First-principles data

We ran hybrid DFT (HSE06) on cubic Pt4Mg3In5 (P-43m) and found that its E_form is -0.67 eV/atom.

When monoclinic Cu2CoSiSe2Te2 (C2) is calculated with DFT (PBEsol) (remark: not the ground state), the volume per atom is 22.2 Å^3/atom.

When trigonal Cs2NaTa3O9 (P-3m1) is calculated with hybrid DFT (HSE06), the calculated E_gap is 3.33 eV.

We ran PET-OMat-S (machine-learned potential) on Sb4SeTe5 (C2/m) and found that its E_form is -0.10 eV/atom.

We ran hybrid DFT (HSE06) on Cr3Si-type Nb3Si and found that its volume per atom is 16.4 Å^3/atom. In experiments on Nb3Si (Pm-3m), the volume is 18.79 Å³/atom (diffraction).

When hexagonal NbIrGe (P-6m2) is calculated with hybrid DFT (HSE06), the volume per atom is 15.2 Å^3/atom. Measurements on NbIrGe (Pnma) find a volume of 15.52 Å³/atom (diffraction).

We ran DFT (PBEsol) on rhombohedral MgPb2Zn2S5 (R3m) and found that its min. optical phonon freq. at Γ (imag. as negative) is 35.84 cm⁻¹.

When cubic V4FeW3 (Im-3m) (+5.4% shear, axes [110] and [001]) is calculated with DFT (r2SCAN), the average distance from each atom to its closest neighbor is 2.549 Å, the shortest V–X distance (X in the first shell) is 2.549 Å and the largest V–ligand distance in the first coordination shell is 2.682 Å.